Simulation summary

[PBE] SnAu5 (#155), neutral Sn-on-Au antisite defect (Sn_Au) (next to 9 Au and 3 Sn), 24-atom host supercell, Sn-rich regime (remark: doubtful): ΔEf = 0.31 eV
[revPBE] FeNi3 (#123), Ga substitutional on Fe (Ga_Fe), biaxial ε∥ = +2.4% on (001), 25% Ga: density of states within about 0.4 eV of the Fermi energy = 0.780 states/eV per atom, spin polarization near EF = -47.70 %, net spin magnetic moment per cell = 15.02 μB, maximum spin magnetic moment on a single atom = 2.798 μB
[PBEsol] NbTaY2O8 (#5), neutral vacant O site (Va_O) (site 3 of 4), relative to the pure elements, supercell of 24 atoms: ΔEf = 6.44 eV
[r2SCAN] AgCsF3 (#140), (100) facet, 6.3 Å slab: work function = 6.41 eV
[PBE] face-centered cubic copper: unit-cell edge length a = 3.633 Å, density ρ = 8.805 g/cm3, average nearest-neighbour interatomic distance = 2.569 Å, smallest interatomic separation = 2.569 Å [experiment: a = 3.615 Å (face-centered cubic, 300 K), density = 8.92 g/cm³ (annealed)]
[optB88-vdW] NaKRb2S6 (#8) (remark: doubtful: the cell and its end members may not have kept one structure): ΔE_mix vs. Cmc21 RbKS3 and Cmc21 RbNaS3 = 6.205 meV/atom
[PBE] Cu3Au-type ZnPt3, (111) facet, 8.9 Å slab (remark: doubtful: it includes the strain energy of another functional's geometry): surface energy γ = 1.33 J/m²
[PBEsol] Ti2ZrNbSi4 (#6): density of states within about 0.4 eV of the Fermi energy = 0.433 states/eV per atom